Computed values

formula & space group & system & theory & remark & result & measured \\
\hline
B2 CoFe & Pm-3m & - & r2SCAN+rVV10 & doubtful & ⟨v$_F$⟩ 5.711 10⁵ m/s & - \\
TlGaBi$_2$ & P4/mmm, #123 & lattice parameters set to TlInBi$_2$ values & DFT-PBEsol & doubtful & ⟨v$_F$⟩ 6.196 10⁵ m/s & - \\
Pb$_3$Sn & C2/m, #12 & - & WC & doubtful & ⟨v$_F$⟩ 11.49 10⁵ m/s & - \\
ordered Sn$_{0.5}$Ge$_{0.5}$ & C2/m, #12 & ε$_{biax}$ = +4.5% in the (010) plane & DFT-PBEsol & doubtful & ⟨v$_F$⟩ 9.355 10⁵ m/s & - \\
HoB$_2$ (holmium diboride) & P6/mmm, #191 & ε$_{biax}$ = +2% in the (0001) plane & DFT-PBE & - & ⟨v$_F$⟩ 2.695 10⁵ m/s; largest atomic spin magnetic moment 3.785 μB; strain energy 10.53 meV atom⁻¹; avg. in-plane stress (+ = tension) 6.936 GPa & - \\
BaPtSb & P$\bar{6}$m2, #187 & - & DFT-PBEsol & doubtful & ⟨v$_F$⟩ 4.224 10⁵ m/s & - \\
YIn$_3$ & Pm$\bar{3}$m, #221 & pressurized to 10 GPa & DFT-PBE & doubtful & ⟨v$_F$⟩ 6.719 10⁵ m/s & - \\
L12 PdFe$_3$ & Pm$\bar{3}$m, #221 & - & r2SCAN+rVV10 & doubtful & ⟨v$_F$⟩ 3.080 10⁵ m/s & - \\
CsCl-type CuZr & - & biaxially strained by +2% in the (111) plane, cell otherwise fixed & LDA+SOC & - & ⟨v$_F$⟩ 2.861 10⁵ m/s & - \\
L12 PtFe$_3$ & - & - & DFT (LDA) & doubtful & ⟨v$_F$⟩ 2.747 10⁵ m/s & - \\
TiNbN$_2$ & P4/mmm, #123 & - & DFT-PBE & doubtful & ⟨v$_F$⟩ 7.620 10⁵ m/s & - \\
alpha′-Ag$_3$In & Pm$\bar{3}$m, #221 & - & DFT-PBE & - & ⟨v$_F$⟩ 11.82 10⁵ m/s; shear modulus (VRH average) 20.57 GPa; Hill-averaged Young's modulus 56.77 GPa; C11 91.14 GPa; C12 72.61 GPa; C44 34.80 GPa & Ag3In (alloy, P63/mmc): Young's modulus 82.3 GPa (303 K, nanoindentation) \\
Ti$_3$Hg & Pm$\bar{3}$m, #221 & - & DFT-r2SCAN & doubtful & ⟨v$_F$⟩ 2.476 10⁵ m/s & - \\
ordered Zr$_{0.5}$Ti$_{0.5}$Ge & R$\bar{3}$m, #166 & - & rev-vdW-DF2 & doubtful & ⟨v$_F$⟩ 3.675 10⁵ m/s & - \\
CdAl & R$\bar{3}$m, #166 & - & rSCAN & doubtful & ⟨v$_F$⟩ 14.37 10⁵ m/s & - \\
CuPt & P$\bar{6}$m2, #187 & lattice parameters set to NiPt values & DFT-PBEsol & - & ⟨v$_F$⟩ 7.236 10⁵ m/s & - \\
NaSn$_3$ & Pm$\bar{3}$m, #221 & +2.4% [001] uniaxial strain, lateral dimensions fixed & DFT-r2SCAN & doubtful & ⟨v$_F$⟩ 7.210 10⁵ m/s & - \\
hcp molybdenum & - & - & DFT-r2SCAN & doubtful & ⟨v$_F$⟩ 5.456 10⁵ m/s & - \\
ZrN (zirconium mononitride) & P6$_3$/mmc, #194 & - & DFT (LDA) & doubtful & ⟨v$_F$⟩ 4.870 10⁵ m/s & - \\
As (arsenic) & Pm$\bar{3}$m, #221 & - & DFT-PBE & - & ⟨v$_F$⟩ 16.46 10⁵ m/s; shear modulus (VRH average) 37.28 GPa; Hill-averaged Young's modulus 96.73 GPa; C11 190.4 GPa; C12 24.13 GPa; C44 20.31 GPa & As (R-3m): Young's modulus 39 GPa \\
CdGeN$_2$ (cadmium germanium nitride) & P$\bar{6}$m2, #187 & - & rev-vdW-DF2 & doubtful & ⟨v$_F$⟩ 3.045 10⁵ m/s & - \\
Ag$_2$AuSn & P3m1, #156 & ε$_{biax}$ = +1% in the (0001) plane & DFT (LDA) & - & ⟨v$_F$⟩ 10.59 10⁵ m/s & - \\
Ru$_3$Ir & Pmm2, #25 & biaxially strained by +4.5% in the (001) plane, cell otherwise fixed & DFT-PBE & doubtful & ⟨v$_F$⟩ 4.721 10⁵ m/s & - \\
fcc platinum & - & - & DFT-r2SCAN & - & ⟨v$_F$⟩ 4.293 10⁵ m/s & - \\